Computed values

formula  symmetry  case  measured  method  atomic volume [Å^3/atom]
ZnCu2I2Cl2  Cmm2  -  -  r2SCAN+SOC  26
In2O3  P63/mmc  at 4 GPa  In2O3 (R-3c) at ambient pressure: volume = 12.61 Å³/atom (diffraction)  SevenNet-l3i5 (machine-learned potential)  14
ZnPd2V  Fmmm  -  -  DFT (r2SCAN)  14
BiLi4RbCsSb  Pmm2  -  -  hybrid DFT (HSE06)  32
BiCu2LiS4  I-42m  -1.5% biaxial strain in the (001) plane  -  DFT (r2SCAN)  21
ZnPd6Hf  P4/mmm  -  -  DFT (r2SCAN)  15
PtCo2Ti3Ge3  R32  -  -  PET-OMat-S (machine-learned potential)  14
HfTa2N  P4/nmm  -  -  MACE-MPA-0 (machine-learned potential)  15
AgBaO2  P4/mmm  -  -  MACE-MPA-0 (machine-learned potential)  18
Lu2YF3Br6  C2/m  -  -  optB88-vdW  28
Pt2FeMn  I-4m2  -  -  hybrid DFT (HSE06)  15
SnBaLi2O4  I-42m  -  -  MACE-MPA-0+D3(BJ) (machine-learned potential)  14
K2BaSnI6  R3  +1.6% uniaxial strain along [11-20]  -  DFT (PBEsol)  47
PbZn4SeTe4  R3m  -  -  DFT (r2SCAN)  30
Ba2GeO4  I4/mmm  -  -  DFT (r2SCAN)  15
CuNb4  Fmmm  -  -  r2SCAN+rVV10  17
WNbSi2C4  P3m1  -  -  PET-OMAD-S (machine-learned potential)  12
Hg5Se4Te  R3m  -2.4% uniaxial strain along [0001]  -  DFT (r2SCAN)  30
AuNiMg2  Fm-3m  -  -  vdW-DF2  17
Zn2SnTl2Te4  C2/m  -  -  DFT (LDA)  29
In2Ni  Fm-3m  +1% biaxial strain in the (001) plane  -  DFT (PBEsol)  19
Cu5Mn  Cmmm  -  -  DFT (PBEsol)  12
SnSr2I6  C2/m  +1.5% biaxial strain in the (001) plane  -  PET-OMat-S+D3(BJ) (machine-learned potential)  44
HgCd2MgTe4  P-42m  -  -  DFT (r2SCAN)  35
Ag2RbKCs2Sb2  Pm  -  -  PET-OMAD-S (machine-learned potential)  38
Ga2ZnPt2  P-3m1  -  -  PET-OMat-S (machine-learned potential)  17
Sn2CdCaP4  I-4  -  -  DFT (PBEsol)  27
SbAl3As4  P3m1  -  -  hybrid DFT (HSE06)  25
In3GaN2As2  Cm  -0.5% biaxial strain in the (010) plane  -  GAM  21
Al2C  P63/mmc  -  -  r2SCAN+D3(BJ)  13
InBiO3  Cm  -  InBiO3 (Pna21): volume = 13.99 Å³/atom (diffraction)  DFT (r2SCAN)  16
IrKS2  R3m  +1.5% uniaxial strain along [0001]  -  PBEsol+SOC  20